Computed values

When orthorhombic Ag12Ba2Sr [Fmmm, No. 69] is calculated with r²SCAN, the D(E) averaged from about 0.4 eV below to about 0.4 eV above E_F is 0.315 states/eV per atom and the enthalpy of mixing ΔH_mix from the I4/mmm end members SrAg4 and BaAg4 is 4.020 meV atom⁻¹.
When tetragonal CaRuY2 [P4/mmm, No. 123] is calculated with HSE (remark: doubtful), the average v_F is 4.557 10⁵ m/s.
We ran WC on a (11-20)-oriented trigonal In3Pd2 surface [P-3m1, No. 164] (9.1-Å-thick slab) and found that its work function φ is 4.42 eV.
When a (001)-oriented orthorhombic AsCu5Pt6 surface [Immm, No. 71] (11.8-Å-thick slab) is calculated with BEEF-vdW, the D(E) averaged from about 0.2 eV below to about 0.2 eV above E_F is 0.503 states/eV per atom.
When N substituting for S in a sheet of NiSeS (25% N) is calculated with r²SCAN, the average bond length at the dopant site (4 nearest neighbors) is 2.031 angstrom.
We ran HSE on a neutral Li interstitial defect (Li_i) in rhombohedral Al2BiO6Ti [R3, No. 146] (supercell of 40 atoms) and found that its total spin magnetic moment of the cell is 5 Bohr magnetons and its maximum local spin moment is 1.088 Bohr magnetons.
When tetragonal CoRh2Sb [I4/mmm, No. 139] is calculated with PBEsol+SOC, the D(E) averaged from about 0.2 eV below to about 0.2 eV above E_F is 0.616 states/eV per atom, the maximum local spin moment is 1.619 Bohr magnetons and the maximum absolute site-resolved orbital moment m_orb is 0.145 Bohr magnetons. Experiment gives it an ordered moment of 2.24 μB (tetragonal D022 Heusler, single crystal, for Co, 10 K, single-crystal neutron diffraction).
When a Fe-for-Pt substitution (FePt) (next to 8 Al and 2 Cu) in tetragonal Al8CuPt2Ru [P422, No. 89] (1/8 substitution) is calculated with r²SCAN (remark: doubtful: the cells may differ in a second way, such as a distortion that only some of them made, so their differences needn't come from the stated change), the D(E) averaged from about 0.4 eV below to about 0.4 eV above E_F is 0.365 states/eV per atom.